{"formula": "AgAlS4Si", "sg": "I-4", "xc": "PBEsol on HSE06 bands with spin–orbit coupling", "electron mobility (directional average, 300 K) [cm²/(V s)]": 155.6, "electron mobility in the ab plane at 300 K [cm²/(V s)]": 169.3, "c-axis electron mobility at 300 K [cm²/(V s)]": 128.0}
{"formula": "PbSe5Sn4", "sg": "I4/m", "case": "pressurized to 8 GPa", "xc": "MACE-MPA-0 (machine-learned potential)", "remark": "without LO-TO splitting", "highest phonon wavenumber at q = 0 (without LO–TO splitting) [cm⁻¹]": 158}
{"formula": "AsGa4In2P3Sb2", "sg": "C2", "xc": "PET-OMAD-S (machine-learned potential)", "mean atomic volume [Å³/atom]": 24.8}
{"formula": "AuCuMgSc", "sg": "F-43m", "xc": "DFT (PBEsol)", "elastic stiffness coefficient c44 [GPa]": 57.65, "directionally averaged bare plasma frequency [eV]": 5.730, "direction-averaged ρλ [10⁻¹⁶ Ω m²]": 9.710, "Poisson's ratio (Voigt–Reuss–Hill average)": 0.328, "longitudinal acoustic velocity (polycrystalline average) [km/s]": 4.300, "polycrystalline transverse sound velocity [km/s]": 2.175}
{"formula": "CdIn2O6Si", "sg": "R-3", "xc": "TM", "E_f [eV/atom]": -1.86}
{"formula": "AgAlO8Se2", "sg": "C2/m", "xc": "r2SCAN meta-GGA", "CBM effective mass [mₑ]": 0.46}
{"formula": "LaO4V", "sg": "I4_1/a", "xc": "PET-OMAD-S (machine-learned potential)", "mean atomic volume [Å³/atom]": 13.6, "lab value": "LaO4V (P21/c): volume 13.91 Å³/atom (diffraction)"}
{"formula": "AlCu2Ni2", "sg": "I4/mmm", "case": "under biaxial strain of +1% in the (001) plane", "xc": "EAM (force field)", "lowest optical-branch frequency at the BZ center (negative for an imaginary mode) [cm⁻¹]": 131.5}
{"formula": "CsLaTe2", "sg": "R3m", "case": "+2.4% uniaxial strain along [11-20]", "xc": "PBEsol+D3(BJ)", "calculated energy band gap [eV]": 1.53}
{"formula": "InPSi", "sg": "R3m", "xc": "r2SCAN meta-GGA", "crystallographic density Dx [g/cm^3]": 4.061, "mean distance to the closest neighbouring atom [Å]": 2.422, "unit cell dimension a [Å]": 4.038, "unit cell dimension c [Å]": 30.21, "mean distance d_avg of the 4 nearest atoms from the In site [Å]": 2.537}
{"formula": "Cd3In3P3SSe2", "sg": "Cm", "case": "pressurized to 1 GPa", "xc": "HSE06 hybrid DFT", "unit cell dimension a [Å]": 7.252, "b-axis lattice constant [Å]": 12.56, "unit cell dimension c [Å]": 7.322, "crystallographic density Dx [g/cm^3]": 5.087, "mean distance to the closest neighbouring atom [Å]": 2.551, "minimum first-shell distance around Cd [Å]": 2.532}
{"formula": "B4W3Zr", "sg": "Pmm2", "xc": "DFT (PBEsol)", "lowest optical-branch frequency at the BZ center (negative for an imaginary mode) [cm⁻¹]": 118.4, "electron-phonon coupling constant λ": 0.513, "electron mean free path at 300 K [nm]": 6.247}
{"formula": "As4In2SnZn", "sg": "I-42m", "case": "same cell size and shape as ZnIn2SnP4", "xc": "DFT-LDA", "calculated direct gap Eg,dir [eV]": 0.321}
{"formula": "L10 FePt", "xc": "HSE06 hybrid DFT", "lowest optical-branch frequency at the BZ center (negative for an imaginary mode) [cm⁻¹]": 163.4}
{"formula": "Mo5Nb3", "sg": "Amm2", "xc": "HSE06 hybrid DFT", "E_f [eV/atom]": -0.09}
{"formula": "cubic F6MnZr", "case": "under biaxial strain of -1% in the (001) plane", "xc": "PBE0", "remark": "without LO-TO splitting", "highest phonon wavenumber at q = 0 (without LO–TO splitting) [cm⁻¹]": 659}